{"formula": "Ag3Au4", "sg": "#71", "xc": "r2SCAN+rVV10", "volume [Å³/atom]": 17}
{"formula": "Mg16Nb31SbO96", "sg": "#1", "xc": "DFT (r2SCAN)", "volume [Å³/atom]": 11}
{"formula": "ordered Hf0.2Ti0.8Se2", "sg": "#164", "xc": "r2SCAN+rVV10", "volume [Å³/atom]": 23}
{"formula": "TiSe5", "sg": "#63", "xc": "r2SCAN+rVV10", "volume [Å³/atom]": 24}
{"formula": "CaGa2Te4", "sg": "#66", "xc": "DFT (r2SCAN)", "volume [Å³/atom]": 32}
{"formula": "In3GaO6", "sg": "Ia-3", "xc": "hybrid DFT (HSE06)", "volume [Å³/atom]": 12}
{"formula": "monoclinic cobalt monogermanide", "xc": "DFT (r2SCAN)", "volume [Å³/atom]": 13}
{"formula": "Rb2Hg3Br8", "sg": "#8", "xc": "r2SCAN+rVV10", "volume [Å³/atom]": 35}
{"formula": "ZrPtGe2", "sg": "#129", "xc": "DFT (r2SCAN)", "volume [Å³/atom]": 17}
{"formula": "Cu2InBS4", "sg": "#121", "xc": "DFT (r2SCAN)", "volume [Å³/atom]": 17}
{"formula": "Mg3TeO6", "sg": "R3", "xc": "DFT (r2SCAN)", "volume [Å³/atom]": 11}
{"formula": "GaBO3 (gallium borate)", "sg": "#152", "xc": "hybrid DFT (HSE06)", "volume [Å³/atom]": 11, "measured": "GaBO3 (R-3c): volume = 8.53 Å³/atom (100 K, diffraction)"}
{"formula": "CuNb3O8", "sg": "#14", "xc": "DFT (PBEsol)", "volume [Å³/atom]": 11, "measured": "volume = 11.67 Å³/atom (diffraction)"}
{"formula": "RbTiSe2", "sg": "C2/c", "xc": "r2SCAN+rVV10", "volume [Å³/atom]": 32}
{"formula": "RuRh4", "sg": "R-3m", "xc": "DFT (r2SCAN)", "volume [Å³/atom]": 14}
{"formula": "Ge2VO6", "sg": "#136", "xc": "r2SCAN+U", "volume [Å³/atom]": 9}
{"formula": "Fe3Co4Al", "sg": "P4/mmm", "xc": "DFT (r2SCAN)", "volume [Å³/atom]": 11}
{"formula": "Ni3B (trinickel boride)", "sg": "#62", "xc": "r2SCAN+rVV10", "volume [Å³/atom]": 9, "measured": "volume = 9.48 Å³/atom (293 K, diffraction)"}
{"formula": "MgBe8Cd7Ge16P32", "sg": "I-4", "xc": "r2SCANh", "volume [Å³/atom]": 20}
{"formula": "ordered Mg0.75Hg0.25Te", "sg": "#215", "xc": "r2SCANh", "volume [Å³/atom]": 34}
{"formula": "Heusler MgNi2Sb", "xc": "DFT (r2SCAN)", "volume [Å³/atom]": 14, "measured": "volume = 13.84 Å³/atom (diffraction)"}
{"formula": "Ti5Bi", "sg": "#11", "xc": "r2SCAN+rVV10", "volume [Å³/atom]": 18}
{"formula": "Ni24Ge8N", "sg": "Pm-3m", "case": "no spin", "xc": "DFT (r2SCAN)", "volume [Å³/atom]": 11}
{"formula": "Ti2WO6", "sg": "#14", "xc": "DFT (r2SCAN)", "volume [Å³/atom]": 11}